Computed values

With PBEsol+D3, we obtain for KGeI3 in Pm-3m a calculated bandgap energy of 0.33 eV.
Calculations on Cd2PCl in R3m, rhombohedral (+2.4% biaxial strain in the (0001) plane, other dimensions held) with vdW-DF-cx yield a strain energy of 10.74 meV/atom and a mean in-plane normal stress in the tension-positive convention of 2.425 GPa.
With PW91, we obtain for W5Ge3 in I4/mcm, tetragonal (remark: doubtful: the average over energy may be far from the value at the Fermi level itself, and can even change the other way) a mean density of states in a window of roughly ±0.4 eV centred on EF of 0.616 states/eV per atom.
Calculations on InGaN2 in P-4m2, tetragonal (+1% biaxial strain in the (001) plane) with PBE+D4 (remark: without LO-TO splitting) yield a maximum zone-center phonon frequency (no LO-TO splitting) of 600 cm⁻¹.
With PBEsol, we obtain for CuMgO2 in P-6m2, hexagonal a formation enthalpy of -1.61 eV per atom.
With PBEsol, we obtain for YAl2N3 in P3m1 a calculated minimum direct energy gap of 2.629 eV.
Calculations on Cs2FeCl4 in I4/mmm, tetragonal with PBEsol yield a total magnetic moment per atom of 0.57 Bohr magnetons per atom.
With PBE+D3(BJ)+U, we obtain for RbCd2AsS in I-4m2, tetragonal a mean atomic volume of 31.8 Å³ per atom.
With r²SCAN, we obtain for Hf2Ti2VN5 in I4/mmm, tetragonal (at 16 GPa) a mean density of states in a window of roughly ±0.2 eV centred on EF of 0.433 states/eV per atom.
With PBE+D3, we obtain for Li2GaAlO4 in C2/m, monoclinic (-1% biaxial strain in the (001) plane) a harmonic average of the effective mass of holes over crystal directions of 1.117 m0, a strain energy of 1.562 meV/atom and a mean in-plane normal stress in the tension-positive convention of -2.910 GPa.
Calculations on CsCl-type nickel monoaluminide (-2% biaxial strain in the (110) plane) with EAM (force field) yield a strain energy of 9.996 meV/atom and a mean in-plane normal stress in the tension-positive convention of -7.423 GPa.
Calculations on SnSi2 in Imma, orthorhombic with PBE yield a mean density of states in a window of roughly ±0.2 eV centred on EF of 0.126 states/eV per atom.
With PBE+D3(BJ), we obtain for ZrSSe in P3m1, trigonal a D_calc of 4.880 g/cc, a ⟨dNN⟩ of 2.595 Å, a cell length a of 3.680 Å, a lattice parameter c of 5.869 Å and a ⟨dNN⟩ (Zr site, 6-fold coordination) of 2.618 Å.
Calculations on a sheet of GeSb2Se2Te2 (+3.6% biaxial strain in its plane) with HSEsol (remark: doubtful) yield an IP of 4.83 eV.
With rVV10, we obtain for TiO2 in Fd-3m a mean atomic volume of 24.9 Å³ per atom. As measured, TiO2 (P42/mnm) has a volume of 10.39 Å³/atom (diffraction).
Calculations on B1 lead(II) sulfide with PBE yield a mean atomic volume of 27.0 Å³ per atom. Measurements on it find a volume of 25.86 Å³/atom (120 K, diffraction).
With PBE, we obtain for GeSc2S2Te2 in I-4m2, tetragonal a harmonic average of the effective mass of holes over crystal directions of 0.244 m0.
With r2SCAN+D3(BJ), we obtain for silicon carbide (SiC) in P6_3/mmc, hexagonal a mean atomic volume of 16.1 Å³ per atom. As measured, SiC (24-layer polytype, R3m) has a volume of 10.37 Å³/atom (diffraction).
Calculations on Ga6PAs3Sb2 in P3m1, trigonal (on the lattice of In6PAs3Sb2) with PBEsol yield a mean density of states in a window of roughly ±0.4 eV centred on EF of 0.472 states/eV per atom.
Calculations on a 2D sheet of Sb2STe2 (+2.4% biaxial strain in its plane) with GLLB-SC yield a calculated minimum direct energy gap of 1.584 eV.
Calculations on AlB2N3 in Cmcm with LDA yield a calculated bandgap energy of 2.64 eV.
Calculations on K2Mn2Nb4O13 in C2/m, monoclinic with PBE+U yield a largest on-site spin moment of 4.590 μB.
With MACE-MPA-0 (machine-learned potential), we obtain for fcc elemental silver (-3% uniaxial strain along [110]) a strain energy of 4.639 meV/atom and a σ_uniaxial (tensile > 0) of -2.962 GPa.
Calculations on SrHfTa2O8 in Cm, monoclinic (-1.5% biaxial strain in the (001) plane) with PBEsol yield a calculated minimum direct energy gap of 3.401 eV.
Calculations on Ce2TeS in P4/mmm, tetragonal with PBEsol (remark: doubtful) yield a total magnetic moment per atom of 0.32 Bohr magnetons per atom.
Calculations on cubic ruthenium(VIII) oxide (at 1 GPa) with r2SCAN+rVV10 yield a calculated bandgap energy of 2.52 eV.
Calculations on Cd2HfPbO6 in I4/m, tetragonal with vdW-DF-cx yield a harmonic average of the effective mass of holes over crystal directions of 3.129 m0.
With MACE-MPA-0 (machine-learned potential), we obtain for Ru2Co2NiSi10 in Cm, monoclinic (+3% biaxial strain in the (001) plane, other dimensions held) a strain energy of 26.71 meV/atom and a mean in-plane normal stress in the tension-positive convention of 9.582 GPa.
With LDA, we obtain for BST50 (BaSrTi2O6) in I4mm, tetragonal (+1.5% shear strain between [001] and [100]) a CBM effective mass of 0.55 m0.
Calculations on LiLaZn4Ge4 in P4mm, tetragonal (+3% uniaxial strain along [110]) with PBEsol yield a mean density of states in a window of roughly ±0.2 eV centred on EF of 0.198 states/eV per atom, a strain energy of 2.809 meV/atom and a σ_uniaxial (tensile > 0) of 2.170 GPa.
With r²SCAN, we obtain for AgCrSi2O6 in C2/c, monoclinic a largest on-site spin moment of 2.870 μB.
With r²SCAN, we obtain for TaWGe2 in P4/mmm, tetragonal a mean atomic volume of 17.3 Å³ per atom.